Calculated properties

Zn4P6N12S (I-43m), As substituting for P, 1 in 12 by r²SCAN => calculated width of the largest electronic gap close to E$_{F}$ 4.600 eV, calculated energy gap between occupied and unoccupied states 4.600 eV
hexagonal In$_{3}$PAs$_{2}$ (P6$_{3}$mc, No. 186), neutral interstitial fluorine, 36-atom supercell by HSE => calculated width of the largest electronic gap close to E$_{F}$ 0.682 eV, calculated energy gap between occupied and unoccupied states 0.000 eV; vs lab value: undoped In3PAs2 (alloy, F-43m): band gap 0.7 eV (0 K, transmission edge and photoluminescence)
tetragonal CdSnZn$_{2}$Te$_{4}$ (I$\bar{4}$, No. 82) by HSE => calculated width of the largest electronic gap close to E$_{F}$ 0.919 eV, calculated energy gap between occupied and unoccupied states 0.919 eV
monoclinic Ba$_{2}$Zr$_{3}$O$_{8}$ (C2/m, No. 12), neutral barium vacancy, 26-atom supercell by HSE => calculated width of the largest electronic gap close to E$_{F}$ 3.218 eV, calculated energy gap between occupied and unoccupied states 2.129 eV, net magnetic moment of the simulation cell (spin only) 2 μ_B, largest single-site spin moment (m$_{max}$) 0.712 μ_B
monoclinic Sn$_{3}$O$_{4}$ (P2$_{1}$/c, No. 14), gallium dopant on a tin site (3-fold site), substituted fraction x = 1/12 by rVV10 (remark: doubtful) => calculated width of the largest electronic gap close to E$_{F}$ 0.867 eV; vs lab value: Sn3O4 (P21/c): band gap 2.46 eV (powder, nanostructure, UV-vis diffuse reflectance)
tetragonal Sr$_{2}$CrTaO$_{6}$ (I4/m, No. 87), indium dopant on a strontium site, substituted fraction x = 1/8 by GW (G0W0 from r2SCAN) (remark: not the ground state) => calculated width of the largest electronic gap close to E$_{F}$ 1.495 eV, calculated energy gap between occupied and unoccupied states 1.328 eV
monoclinic K$_{2}$YScTe$_{4}$ (P2/m, No. 10), neutral potassium vacancy (site 2 of 2), 32-atom supercell by LDA => calculated width of the largest electronic gap close to E$_{F}$ 0.953 eV, calculated energy gap between occupied and unoccupied states 0.000 eV
BaGaTaO5 (C2/c), Cl substituting for O (site 1 of 3), 1 in 20 by HSE => calculated width of the largest electronic gap close to E$_{F}$ 4.872 eV, calculated energy gap between occupied and unoccupied states 0.000 eV
cubic Mg$_{6}$ZrO$_{8}$ (Fm$\bar{3}$m, No. 225), phosphorus dopant on an oxygen site (5-fold site), substituted fraction x = 1/32 by r2SCAN+D3(BJ) => calculated width of the largest electronic gap close to E$_{F}$ 2.358 eV, calculated energy gap between occupied and unoccupied states 1.212 eV
triclinic Pb$_{8}$S$_{4}$Se$_{3}$Te (P$\bar{1}$, No. 2) by GW (G0W0 from r2SCAN) => calculated width of the largest electronic gap close to E$_{F}$ 0.782 eV, calculated energy gap between occupied and unoccupied states 0.782 eV
zinc-blende ZnS (F$\bar{4}$3m, No. 216), silicon dopant on a zinc site, substituted fraction x = 1/16 by HSE12s (remark: doubtful) => calculated width of the largest electronic gap close to E$_{F}$ 1.855 eV; vs lab value: undoped ZnS (β, F-43m): band gap 3.6 eV (0 K)
rhombohedral AgInSe$_{2}$ (R$\bar{3}$m, No. 166), calcium dopant on an indium site, 25% Ca doping by r²SCAN => calculated width of the largest electronic gap close to E$_{F}$ 0.356 eV, calculated energy gap between occupied and unoccupied states 0.000 eV; vs lab value: undoped AgInSe2 (I-42d): band gap 1.18 eV
trigonal Cs$_{2}$CoS$_{2}$F (P$\bar{3}$m1, No. 164), barium dopant on a cesium site, substituted fraction x = 1/8 by HISS (remark: doubtful) => calculated width of the largest electronic gap close to E$_{F}$ 2.182 eV
hexagonal FrScSe$_{2}$ (P6$_{3}$/mmc, No. 194), cesium dopant on a francium site, substituted fraction x = 1/8 by HSE => calculated width of the largest electronic gap close to E$_{F}$ 2.249 eV, calculated energy gap between occupied and unoccupied states 2.249 eV
Al5P2Sb3 (Imm2), neutral P-on-Sb antisite (site 1 of 2), 30-atom cell by r²SCAN => calculated width of the largest electronic gap close to E$_{F}$ 0.855 eV, calculated energy gap between occupied and unoccupied states 0.855 eV
orthorhombic MgZn$_{3}$Sn$_{2}$O$_{8}$ (Imm2, No. 44) by DD-PBE0 => calculated width of the largest electronic gap close to E$_{F}$ 3.864 eV, calculated energy gap between occupied and unoccupied states 3.864 eV